Y2ScAsN4 (Pmm2) | HSEsol | computed smallest direct gap 0.704 eV
GeSiN2O (Cc) | PBE0 | computed smallest direct gap 5.903 eV
SnSi2C3 (P3m1), (0001) plane strained biaxially by -2% | DFT (PBEsol) | computed smallest direct gap 1.795 eV
ordered WSe1.25Te0.75 (Cm), uniaxial [001] strain of +1.5% | optB88-vdW | computed smallest direct gap 1.027 eV
KLaZr2Se6 (P4/mmm), pressure: 3 GPa | hybrid DFT (HSE06) (remark: doubtful: the step to a band edge, which was taken from another method's bands, may not hold here) | computed smallest direct gap 0.789 eV
zinc-blende aluminum phosphide | GW (G₀W₀@PBEsol) | computed smallest direct gap 4.158 eV [experiment: smallest direct gap 3.62 eV (zincblende, 300 K, excitonic gap, photoluminescence)]
hexagonal yttrium oxide (P-3m1), (10-10) plane strained biaxially by +2% | HSE06@PBE | computed smallest direct gap 6.188 eV [experiment: unstrained Y2O3 (Ia-3): band gap 5.6 eV (approximate)]
WSi2O6 (C222) | DFT (PBE) | computed smallest direct gap 0.636 eV
AgGaSeS (I212121), lattice parameters set to AgInSeS values | vdW-DF-cx | computed smallest direct gap 0.339 eV [experiment: AgGaSeS (alloy, I-42d): band gap 2.33 eV (nanostructure, UV-vis absorption edge extrapolation)]
Ca5ZnO6 (P-3m1) | GW (G₀W₀@PBE) | computed smallest direct gap 5.348 eV
ordered Ga0.5Al1.5O3 (R-3), +2% equibiaxial strain in (0001), other strain components zero | PBE0@PBE | computed smallest direct gap 6.471 eV [experiment: Ga0.5Al1.5O3 (alloy, R-3c): band gap 7.88 eV (film, XPS energy-loss onset)]
bixbyite In2O3 (Ia-3) | HSE06@PBE | computed smallest direct gap 2.503 eV [experiment: band gap 2.8 eV (cubic)]
Ca3PSb (Pmm2), -1.5% biaxial strain in the (010) plane | DFT (PBE) | computed smallest direct gap 0.362 eV
CuAu-ordered GaP0.5As0.5 (P-4m2) | hybrid DFT (HSE06) | computed smallest direct gap 1.500 eV [experiment: GaP0.5As0.5 (alloy, F-43m): smallest direct gap 2.04 eV (polycrystal, 1e+17 carriers per cm³, 300 K, electroreflectance)]
pyrite-type CdS2 (Pa-3), +3% uniaxial strain along [111] | HSE06@PBE | computed smallest direct gap 2.388 eV
Na2Zn2CSe (P4mm), -2.4% uniaxial strain along [001] | HSE06@PBE | computed smallest direct gap 1.409 eV
Al6TeO12 (R-3) | DFT-LDA | computed smallest direct gap 3.365 eV
ordered Sc0.5Al0.5N (P4/mmm) | DFT (PBE) | computed smallest direct gap 0.727 eV
SrAgPO4 (Cmcm) | HSE06@PBE | computed smallest direct gap 4.684 eV
Bi2OSI2 (P-4m2) | HSE03 | computed smallest direct gap 2.094 eV
VReS4, nanosheet, lattice parameters set to MoReS4 values | PBE+SOC | computed smallest direct gap 1.128 eV
Cu2Ti3TeP6O24 (R3), (0001) plane strained biaxially by +1.5% | DFT (PBEsol) | computed smallest direct gap 0.707 eV
ordered Hf0.5Ti0.5O2 (I-4m2), uniaxial [001] strain of +1% | GW (G₀W₀@PBE) | computed smallest direct gap 4.305 eV
ordered Sn0.2Si0.8C (P3m1), uniaxial ε_[1-100] = +3%, ε⊥ = 0 | HSE06@PBE | computed smallest direct gap 3.420 eV
Ba2SnTiO6 (Amm2) | DFT (PBEsol) | computed smallest direct gap 2.630 eV
ordered Ge0.5Sn2.5N4 (F-43m) | HSE06@PBE | computed smallest direct gap 1.459 eV
ordered In0.5Al0.5N (P3m1), uniaxial [0001] strain of -1.5% | PBE0@PBE | computed smallest direct gap 2.805 eV [experiment: In0.5Al0.5N (alloy, wurtzite, P63mc): optical gap 2.56 eV (film, sputtered on sapphire, degenerate n-type 10^20-10^21 cm-3, Burstein-Moss shifted)]
Na2BaMgPNO8 (P3) | WC | computed smallest direct gap 4.553 eV
cubic strontium titanate | WC | computed smallest direct gap 2.144 eV [experiment: smallest direct gap 3.75 eV (perovskite, ellipsometry)]
GaZnInO4 (R3m), on the lattice of GaCdInO4 | B3LYP | computed smallest direct gap 2.781 eV [experiment: unstrained GaZnInO4 (R-3m): band gap 3.27 eV (powder, optical gap)]
cinnabar-type mercury selenide (P3121), +4.5% equibiaxial strain in (10-10), other strain components zero | GW (G₀W₀@PBE) | computed smallest direct gap 1.501 eV [experiment: unstrained HgSe (F-43m): band gap 0.0 eV (zero-gap material)]
Tl2NCl (Pmn21) | SCAN | computed smallest direct gap 0.843 eV